Calculated properties

Na2 Po1 Te1 in Cmcm, #63 by HSE06 => calculated Eg^dir 1.88 eV
LiMgH3 in Pna21 by r2SCAN => total (electronic + ionic) dielectric constant 13.3
Ca1 Hg5 Zn2 in Immm, #71 by r2SCAN => enthalpy of formation -0.14 eV atom⁻¹
GdFeCo2B2 in Cmmm by r2SCAN => shear modulus μ 117.3 GPa, modulus of elasticity in tension 289 GPa
Ruddlesden-Popper Ba2PbO4 by r²SCAN+rVV10 => average volume per atom 17.5 Å^3/atom [lab value: volume = 17.44 Å³/atom (diffraction)]
Rb5(NO2)(OH)4 in P1 by HSE06+D3 => calculated Eg^dir 4.22 eV, ρ_calc 3.40 g/cm³, formation energy ΔEcp relative to the most competing phases 18 meV/atom
Ca1 Cl2 Hg1 O1 in C2/m, #12 by DD-r²SCANH with spin-orbit coupling => calculated band gap 4.67 eV
B2 Cu3 Lu1 O6 in R-3, #148, compare: mixture by LDA => DFT-LDA bandgap Eg 1.23 eV
I1 N1 Zr1 in Ama2, #40 by r²SCAN+rVV10 (remark: without LO-TO splitting) => maximum zone-center phonon frequency (no LO-TO splitting) 644 cm-1
GeP2 in Pmc21 by r2SCAN => bulk modulus B 21 GPa
ilmenite-type MgGeO3 by a calculation of effective masses (r²SCAN on HSE06's structure, without spin-orbit coupling) => mh* along the lightest direction 2.95 m0, effective hole mass mh* along the direction of largest mass 4.95 m0, splitting between the top two valence bands at the VBM 0.13 eV, smallest splitting between the lowest and next conduction bands near the conduction band minimum 2.94 eV, smallest energy separation to the next band among states near the valence band maximum 0.01 eV
F3 Ga1 Mg1 in Pm-3m, #221 by rev-vdW-DF2 => ρ_calc 3.86 g/cm³, formation energy ΔEcp relative to the most competing phases 81 meV/atom